Q: What does AM05 give for Zn3CdHg2S6 in P1 (remark: doubtful: it includes the strain energy of another functional's geometry)?
A: The energy of formation is -0.50 eV per atom.

Task: estimate the GGA-PBEsol result for Nb5Se4 in I4/m (under +2.25% shear between [001] and [100]).
Answer: density of states within about 0.2 eV of the Fermi level 0.544 states/eV per atom, energy relative to the unstrained cell 2.287 meV/atom and shear stress 1.757 GPa

Task: estimate the HSE result for InBi (indium monobismuthide) in P-6m2 (ε_[0001] = -2%, uniaxial).
Answer: volume 28.8 Å³ per atom
Experimentally, unstrained InBi (P4/nmm) has a volume of 29.88 Å³/atom (diffraction).

Task: estimate the r²SCAN+D3(BJ) result for AgC4N3 in Ima2 (-0.8% biaxial strain in the (010) plane) (remark: doubtful).
Answer: hole mass (harmonic mean over directions) 1.450 m_e

Q: What does GGA-PBEsol give for V2O5 (divanadium pentoxide) in I4/mmm?
A: The volume is 11.6 Å³ per atom.
In experiments on V2O5 (Pmmn), the volume is 12.91 Å³/atom (diffraction).

Task: estimate the r²SCAN+D3(BJ) result for Nb7Mo in P4/mmm ((110)-plane biaxial strain: +0.75%).
Answer: volume 17.4 Å³ per atom

Task: estimate the r²SCAN result for ordered Sr0.5Ca0.5Te2 in P4/nbm.
Answer: hole mass (harmonic mean over directions) 0.341 m_e

Task: estimate the N12 result for ZrTiPt2Si2 in P-4m2.
Answer: elastic constant C13 139.7 GPa, elastic constant C33 244.1 GPa, elastic constant C44 84.14 GPa, Poisson's ratio (Hill average) 0.323, longitudinal speed of sound in a polycrystal 5.367 km/s and transverse speed of sound in a polycrystal 2.748 km/s

Task: estimate the GGA-PBEsol result for Sb2O2Te in I4/mmm.
Answer: density 7.332 g/cm³, mean distance to the nearest neighbour 2.477 Å, lattice constant a 3.854 Å, lattice constant c 12.29 Å and mean distance from the Sb site to its 4 nearest neighbours 2.269 Å

Q: What does MACE-MPA-0 (machine-learned potential) give for Y3AsO6 in R-3?
A: The energy of formation is -3.00 eV per atom.

Q: What does GGA-PBEsol give for Nb3Ru4Al in R-3m?
A: The volume is 14.9 Å³ per atom.

Task: estimate the SevenNet-0 (machine-learned potential) result for Ni9ZnBi2 in P4/mmm.
Answer: energy of formation 0.05 eV per atom

Task: estimate the PET-OMAD-S (machine-learned potential) result for Tl2YBiS4 in P2/m.
Answer: shear modulus (Hill average) 24.73 GPa, Young's modulus (Hill average) 63.02 GPa, Poisson's ratio (Hill average) 0.274, longitudinal speed of sound in a polycrystal 3.429 km/s, transverse speed of sound in a polycrystal 1.912 km/s and elastic Debye temperature 215.0 K

Task: estimate the HSEsol result for BaSrCdLaTe4 in Imma (Imma order with 100% unlike pairs) (remark: doubtful: it includes the strain energy of another functional's geometry).
Answer: energy relative to the P2/m order 11.91 meV/atom

Q: What does HSE06+BSE give for C7H6N4S in P-1 (under an applied pressure of 1.5 GPa)?
A: The binding energy of the lowest direct exciton is 1.050 eV and the energy of the lowest bright exciton is 1.750 eV.

Task: estimate the HSE result for pyrite-type SiN2 ((001)-plane biaxial strain: -1.2%).
Answer: volume 7.1 Å³ per atom

Task: estimate the GGA-PBEsol result for BaSrHfS4 in Cmcm.
Answer: energy of formation -1.93 eV per atom

Q: What does GGA-PBEsol give for HZn2PSe5 in P-1?
A: The energy of formation is -0.25 eV per atom.

Task: estimate the DD-RSH-CAM result for Pb2ZnO2Cl2 in C2/m.
Answer: theoretical band gap 4.18 eV

Q: What does r²SCAN+SOC give for SrPbBi2 in P4/mmm (at the lattice parameters of SrGaBi2)?
A: The theoretical band gap is 0.00 eV.

Q: What does r²SCAN give for Sr2CaGa2As4 in C2/m (-1.2% biaxial strain in the (001) plane)?
A: The volume is 24.9 Å³ per atom.

Q: What does PBEsol+D4 give for CmS2 in P21/m (ε_[001] = -0.8%, uniaxial)?
A: The net moment is 0.00 μB per atom.

Task: estimate the r²SCAN result for MnPt15 in Pm-3m.
Answer: density 20.00 g/cm³, mean distance to the nearest neighbour 2.709 Å, lattice constant a 6.278 Å and mean distance from the Pt site to its 8 nearest neighbours 2.720 Å

Q: What does GGA-PBEsol give for Sc2Te3 (scandium sesquitelluride) in Fddd (under an applied pressure of 2 GPa)?
A: The volume is 27.2 Å³ per atom.
In the lab, Sc2Te3 (Fddd) at ambient pressure shows a volume of 29.41 Å³/atom (298 K, diffraction).